Computed values

Compound & Symmetry & System & Theory & Remark & Result & expt. \\
\hline
MnCo$_{2}$Sn$_{4}$ & R$\bar{3}$m & - & r2SCAN+rVV10 & - & density of states within about 0.2 eV of the Fermi level 0.357 states/eV per atom & - \\
Cs2SrCaCl6 & Fm-3m & - & PET-MAD-S 1.6 (machine-learned potential) & - & longitudinal speed of sound in a polycrystal 3.721 km/s; transverse speed of sound in a polycrystal 2.045 km/s; elastic Debye temperature 209.7 K & - \\
WC-type VN & P-6m2 & - & HSEsol & - & density of states within about 0.4 eV of the Fermi level 0.072 states/eV per atom & - \\
WVN & P2/m & - & PBEsol & without LO-TO splitting & highest zone-center phonon frequency 666 cm-1 & - \\
TaW$_{2}$MoP$_{4}$ & Pmm2 & - & PET-MAD-S 1.6 (machine-learned potential) & without LO-TO splitting & highest zone-center phonon frequency 452 cm-1 & - \\
TiSn & P6/mmm & - & TPSS & - & density of states within about 0.2 eV of the Fermi level 0.946 states/eV per atom; spin polarisation near the Fermi level -17.86 %; largest spin moment on one atom 0.385 μB & - \\
BaNi$_{2}$As$_{2}$ & I4/mmm & on the lattice of BaRu2As2 & HSE06 & - & calculated band gap 0.00 eV & unstrained BaNi2As2 (I4/mmm): band gap = 0 eV (metallic, no gap) \\
MgHg$_{3}$Se$_{3}$Te & Pmm2 & - & TPSS & - & volume 31.1 Å³/atom & - \\
SrPb$_{5}$S$_{6}$ & C2/m & - & r²SCAN & doubtful & mean electron effective mass 0.24 m_e & - \\
MgAl & P4/mmm & - & rSCAN & - & density of states within about 0.2 eV of the Fermi level 0.372 states/eV per atom; mean Fermi velocity 12.22 10⁵ m/s & - \\
HfNb$_{2}$N & P4/nmm & +3% biaxial strain in the (001) plane, other dimensions held & HSE06 & without LO-TO splitting & highest zone-center phonon frequency 523 cm-1 & - \\
TaWB & Cmcm & - & PBEsol & - & phonon-limited resistivity at 300 K 12.8 μΩ cm & - \\
ordered SrMg$_{0.5}$Zn$_{0.5}$ & Cmmm & - & r²SCAN & - & lattice constant a 5.542 Å; lattice constant b 5.569 Å; lattice constant c 8.534 Å; density 3.341 g/cm³; mean distance to the nearest neighbour 3.430 Å; mean distance from Zn to its 8 nearest neighbours 3.364 Å & - \\
LiYPdGe & F-43m & - & SevenNet-0 (machine-learned potential) & - & shear modulus (Hill average) 15.08 GPa; Young's modulus (Hill average) 42.72 GPa; elastic constant C11 91.74 GPa; elastic constant C12 81.41 GPa; elastic constant C44 29.76 GPa; Poisson's ratio (Hill average) 0.416 & - \\
TiNb2C2 & Immm & - & BEEF-vdW & - & volume 12.9 Å³/atom & - \\
BaPtAs$_{2}$ & P2/m & - & optB88-vdW & - & formation energy -0.88 eV/atom & - \\
Ge3Si & P-4m2 & - & PET-OMAD-S (machine-learned potential) & - & volume 22.0 Å³/atom & - \\
Ti$_{4}$Cr & I4/m & - & HSE06 & - & volume 16.1 Å³/atom & - \\
Cu2ZnSiS4 & Pmn21 & - & HSE06 & - & calculated band gap 2.68 eV & band gap = 2.97 eV (wurtz-stannite, 300 K, indirect) \\
Pb$_{4}$Cd$_{2}$Se$_{5}$Te & P$\bar{3}$m1 & - & PBEsol & - & shear modulus (Hill average) 26.21 GPa; Young's modulus (Hill average) 68.17 GPa; elastic constant C11 88.94 GPa; elastic constant C12 37.98 GPa; elastic constant C13 44.02 GPa & - \\
tetragonal FH2K2Rb & I4/mmm, #139 & - & M08-SO & - & calculated band gap 6.68 eV & - \\
LiRhF4 & Cmmm & -1.2% uniaxial strain along [010] & SCAN & - & calculated band gap 1.82 eV & - \\
Ti2PdAg & P4/mmm & - & r²SCAN & - & lowest optical phonon at the zone centre (negative if imaginary) 88.15 cm⁻¹ & - \\
HPbOI & C2/m & - & r²SCAN & doubtful: it includes the strain energy of another functional's geometry & formation energy -1.14 eV/atom & - \\